Task: estimate the r2SCAN meta-GGA result for Al1 As2 Ga1 In2 Sb2 (Pm, No. 6) (+3% isotropic strain within the (001) plane).
Answer: lowest Γ-point phonon frequency excluding acoustic modes (imaginary reported as negative) 45.93 cm^-1

Task: estimate the r2SCAN meta-GGA result for Ba2PdLi (R3m) (on the lattice of Ba2NiLi).
Answer: calculated band gap 0.00 eV

Q: What does r2SCAN meta-GGA give for Al3 C4 Nb3 Si2 (P-3m1, No. 164)?
A: The mass density is 5.179 g/cm3, the nearest-neighbor distance averaged over all atoms is 2.221 angstrom, the lattice parameter a is 3.096 angstrom, the unit-cell parameter c is 17.92 angstrom and the mean first-shell distance at the Nb site is 2.212 angstrom.

Task: estimate the PET-OMat-S (machine-learned potential) result for Co2AlSi2 (P-3m1) (+2% biaxial strain in the (0001) plane).
Answer: lowest Γ-point phonon frequency excluding acoustic modes (imaginary reported as negative) 185.2 cm^-1

Q: What does RS-DDH+SOC give for BiSeBr (bismuth selenide bromide) (P6_3mc, No. 186) (+1.5% isotropic strain within the (0001) plane)?
A: The calculated minimum vertical band gap is 1.168 eV.
Measurements on BiSeBr (Pnma) find a smallest direct gap of 1.54 eV (film, room-temperature photoluminescence peak).

Task: estimate the HSE06 hybrid DFT result for LiY2AuO2Te2 (P-4m2) (+2.4% uniaxial strain along [100]).
Answer: calculated minimum vertical band gap 1.940 eV, E_strained − E_unstrained 4.036 meV atom⁻¹ and uniaxial stress σ (positive in tension) 2.708 GPa

Q: What does HSE06 hybrid DFT give for Bi1 In2 P1 (R3m, No. 160) (lattice fixed to that of In2PSb)?
A: The calculated band gap is 0.00 eV.

Task: estimate the HSE06 hybrid DFT result for the magnesium zinc sulfide MgZnS2 (Pmc2_1, No. 26).
Answer: calculated band gap 3.90 eV

Task: estimate the PET-OMAD-S+D3(BJ) (machine-learned potential) result for KLiTlTaSe4 (I222).
Answer: lowest Γ-point phonon frequency excluding acoustic modes (imaginary reported as negative) 25.31 cm^-1

Q: What does vdW-DF-cx give for Al2B2N2SbAs (Cm) (on the lattice of Ga2B2N2SbAs)?
A: The density of states N(E) averaged over approximately EF ± 0.2 eV is 0.050 states/eV per atom.

Q: What does HISS+SOC give for AgBiOTe (P4/nmm)?
A: The cell volume per atom is 20.9 Å3/atom.

Task: estimate the rMS-RPBEl result for the magnesium copper gallium selenide MgCuGaSe3 (Cm, No. 8).
Answer: hole effective mass (harmonic mean over directions) 0.763 m_0

Task: estimate the GGA-PBEsol result for B2 ScRh (Pm-3m, No. 221).
Answer: Voigt–Reuss–Hill shear modulus 61.95 GPa, modulus of elasticity (Hill average) 163.9 GPa, C11 238.4 GPa, C12 112.5 GPa, C44 61.26 GPa and polycrystalline Poisson's ratio ν (Hill average) 0.323

Q: What does HSE06 hybrid DFT give for the beryllium mercury cadmium telluride BeHgCdTe3 (Imm2, No. 44) (lattice fixed to that of BeHgZnTe3)?
A: The lowest Γ-point phonon frequency excluding acoustic modes (imaginary reported as negative) is 20.95 cm^-1.

Task: estimate the vdW-DF result for TiAl3-type Pd3In (I4/mmm, No. 139).
Answer: lowest Γ-point phonon frequency excluding acoustic modes (imaginary reported as negative) 111.2 cm^-1

Task: estimate the GGA-PBEsol result for L12-ordered CoPt3 (+2.4% shear deformation between [110] and [001]).
Answer: net magnetic moment μ 0.71 μB per atom
Experiment gives unstrained Co0.25Pt0.75 (Pm-3m) a saturation moment per atom of 0.7 μB.